Simulation summary

NaLa2Cu3P3 (space group P63/mcm)
functional: r²SCAN
V/N: 20 Å^3/atom

MnPd3Ge2 (space group Pnma)
functional: r²SCAN
V/N: 15 Å^3/atom

SrLa2O4 (space group Pm)
functional: r²SCAN
V/N: 17 Å^3/atom

Sr2AgO3 (space group Immm)
functional: r²SCAN
V/N: 16 Å^3/atom

ZrPd2Zn (space group Fm-3m)
functional: r²SCAN
V/N: 16 Å^3/atom

KLi2BAs2 (space group I4/mmm)
functional: r²SCAN
V/N: 22 Å^3/atom

BaAu2O2 (space group I41/amd)
functional: r²SCAN
V/N: 19 Å^3/atom

MgZnSi2P4 (space group Pc)
functional: r²SCAN
V/N: 20 Å^3/atom

KMnScF6 (space group P4/nmm)
functional: r²SCAN+U
V/N: 16 Å^3/atom

LaMnZnGe2 (space group I-4m2)
functional: r²SCAN
V/N: 20 Å^3/atom

TiMnCo2H (space group Immm)
functional: r²SCAN
V/N: 11 Å^3/atom

Tl2TeI2Cl4 (space group I4/m)
functional: r²SCAN
V/N: 34 Å^3/atom

Os2TaAl (space group Fm-3m)
functional: r²SCAN
V/N: 15 Å^3/atom

Eu2TiO3Br (space group P4/nmm)
functional: GGA-PBE
V/N: 18 Å^3/atom

K3NCl6 (space group P3)
functional: r²SCAN
V/N: 38 Å^3/atom

Ag2S (space group Fd-3m)
functional: r²SCAN+rVV10
V/N: 18 Å^3/atom
experimental value: Ag2S (P21/c): volume 18.93 Å³/atom (diffraction)